Computed values

According to AM05, cubic Ba2ZrTiO6 in Fm-3m, no. 225 has an electron band mass of 0.57 mₑ.

At the PBEsol level, rhombohedral Tl3SbS3 in R3m, no. 160 shows an electron band mass of 0.27 mₑ. When Tl3SbS3 (R3m) is measured, the electron mass is 0.12 m_e (10 K, from exciton line shapes in wavelength-modulated reflection).

At the PBE level, a sheet of GeSnSe4 (+1.6% biaxial strain in its plane) (remark: doubtful: the result may have an error that comes from the set-up or the analysis) shows an electron band mass of 0.35 mₑ.

At the revTPSS level, monoclinic MgPbGe2N4 in Cm, no. 8 (at 2 GPa) shows an electron band mass of 0.57 mₑ.